Calculated properties

We ran PBEsol on HSE06 bands + spin-orbit coupling on rhombohedral ordered Mg0.5Zn0.5O in #160 (+0.75% uniaxial deformation along [11-20]) and found that its electron mobility at 300 K (mean over directions) is 204.5 cm²/(V s), its electron mobility at 300 K (along the stress) is 212.7 cm²/(V s) and its electron mobility at 300 K (across the stress, on average) is 200.4 cm²/(V s).

We ran AM05 on AlBN2 in P3m1 (+2.4% biaxial strain in the (10-10) plane, other dimensions held) and found that its theoretical band gap is 3.82 eV.

When ZnSiN2 in P3m1 (+1% biaxial strain in the (0001) plane) is calculated with PBEsol+U, the hole mass (harmonic mean over directions) is 0.705 m_e, the energy relative to the unstrained cell is 2.410 meV/atom and the mean in-plane stress, positive in tension is 4.165 GPa.

When NiOs3Al4 in Im-3m is calculated with PET-OMAD-S (machine-learned potential), the shear modulus (Hill average) is 110.2 GPa, the Young's modulus (Hill average) is 282.7 GPa, the highest zone-centre vibration of the computed cell is 376.9 cm⁻¹, the energy of mixing from OsAl and NiAl in the Pm-3m structure is -24.31 meV/atom, the Poisson's ratio (Hill average) is 0.283 and the longitudinal speed of sound in a polycrystal is 5.575 km/s.

We ran GGA-PBE on rock-salt titanium monocarbide (-1.5% uniaxial deformation along [111]) and found that its density of states within about 0.2 eV of the Fermi level is 0.151 states/eV per atom, its mean Fermi velocity is 5.435 10⁵ m/s, its Drude plasma energy (mean over directions) is 3.608 eV, its Drude plasma energy (in the basal plane) is 3.519 eV, its Drude plasma energy (along c) is 3.778 eV and its resistivity times mean free path, ρλ (mean over directions) is 23.40 10⁻¹⁶ Ω m².

We ran GGA-PBEsol on rhombohedral TaV2B6 in #166 and found that its formation energy is -0.75 eV per atom.

When TaNbP2 in P4/mmm is calculated with MACE-MPA-0 (machine-learned potential), the formation energy is -0.54 eV per atom.

We ran r²SCAN on trigonal TiMoN in #156 and found that its elastic constant C13 is 164.2 GPa, its elastic constant C33 is 443.1 GPa, its elastic constant C44 is 102.4 GPa, its Drude plasma energy (mean over directions) is 4.993 eV, its Drude plasma energy (in the basal plane) is 4.867 eV and its Drude plasma energy (along c) is 5.237 eV.

We ran RPBE on cubic HfZn3 in #225 and found that its volume is 16.8 Å³ per atom.

When TaMoN in P3m1 is calculated with PET-OMat-S (machine-learned potential), the bulk modulus is 247 GPa.

When monoclinic Ba2Mg4Bi3As in #8 is calculated with PET-OMAD-S (machine-learned potential), the volume is 31.6 Å³ per atom.

When unstrained CuGaO2 (R-3m) is measured, the volume is 11.32 Å³/atom (diffraction). When delafossite copper(I) gallium oxide ((0001) plane strained biaxially by +2.4%) is calculated with GGA-PBEsol, the volume is 11.4 Å³ per atom.

When antifluorite Rb2S in Fm-3m is calculated with PW91, the theoretical band gap is 2.08 eV.

In experiments on PbSe (Fm-3m), the formation enthalpy is -102.9 kJ/mol (298 K). When rock-salt lead(II) selenide is calculated with DFT-LDA, the formation energy is -0.53 eV per atom.

We ran GGA-PBEsol on AgAl in P2/m and found that its lowest optical phonon at the zone centre (negative if imaginary) is 67.84 cm⁻¹.

When trigonal GaBNP in #156 ((0001) plane strained biaxially by -3%) is calculated with HSE06@PBE, the theoretical smallest direct gap is 1.387 eV.

We ran r²SCAN+D4 on 9R metallic lithium in #166 (+3.38% shear deformation between [11-20] and [0001]) and found that its density of states within about 0.2 eV of the Fermi level is 0.457 states/eV per atom, its mean Fermi velocity is 8.525 10⁵ m/s, its energy relative to the unstrained cell is 0.476 meV/atom and its shear stress is 0.178 GPa.

When tetragonal AlB2N3 in #119 ((100) plane strained biaxially by -1%) is calculated with GGA-PBEsol, the theoretical smallest direct gap is 3.317 eV.

When cubic NaAg2Sb in #225 is calculated with GGA-PBEsol, the lowest optical phonon at the zone centre (negative if imaginary) is 71.34 cm⁻¹.

We ran GGA-PBEsol on tetragonal Ti2TaAl5 in #123 (remark: doubtful) and found that its electron-phonon coupling constant λ is 0.259.

When zinc-blende AlP in F-43m (-0.5% biaxial strain in the (001) plane) is calculated with r²SCAN, the mean electron effective mass is 0.32 electron masses.

When tetragonal ordered Ge0.5Si0.5C in #115 (-0.5% uniaxial deformation along [001]) is calculated with GGA-PBEsol, the theoretical band gap is 1.42 eV.

We ran GGA-PBE on AuIn2 in Fm-3m (-1% uniaxial strain along [001]) and found that its density of states within about 0.2 eV of the Fermi level is 0.352 states/eV per atom, its mean Fermi velocity is 11.59 10⁵ m/s, its energy relative to the unstrained cell is 0.293 meV/atom and its uniaxial stress, positive in tension is -0.387 GPa.

We ran mBJ on tetragonal InAl2P2As in #119 (constrained to the GaAl2P2As lattice) and found that its theoretical smallest direct gap is 2.416 eV.

We ran WC on tetragonal ordered Ga0.5Al0.5P in #115 ((001) plane strained biaxially by -2%) and found that its mean electron effective mass is 0.46 electron masses.

We ran GGA-PBEsol on hexagonal beryllium in #194 and found that its resistivity times mean free path, ρλ (along c) is 25.16 10⁻¹⁶ Ω m².

When InPd in P-6m2 (on the lattice of LiPd) is calculated with r²SCAN, the lowest optical phonon at the zone centre (negative if imaginary) is 152.8 cm⁻¹, the resistivity from phonons at 300 K (in the basal plane) is 3.913 μΩ cm, the resistivity from phonons at 300 K (along c) is 1.745 μΩ cm, the electron-phonon coupling constant λ is 0.143 and the electrons' mean free path at 300 K is 40.94 nm.

When SrBi3 in Pm-3m is calculated with PET-OMAD-S (machine-learned potential), the bulk modulus is 47 GPa.

When trigonal BeZnS2 in #156 (+2% uniaxial deformation along [0001]) is calculated with GGA-PBEsol, the mean electron effective mass is 0.48 electron masses.

We ran PW91 on hexagonal Mo2AlN in #194 (remark: doubtful: it includes the strain energy of another functional's geometry) and found that its formation energy is -0.23 eV per atom.

When B2 LiHg is calculated with GGA-PBE, the bulk modulus is 32 GPa.

We ran PBEsol on HSE06 bands + spin-orbit coupling on rutile germanium oxide (pressure: 1.5 GPa) and found that its electron mobility at 300 K (mean over directions) is 397.2 cm²/(V s), its electron mobility at 300 K (in the basal plane) is 348.4 cm²/(V s) and its electron mobility at 300 K (along c) is 494.8 cm²/(V s).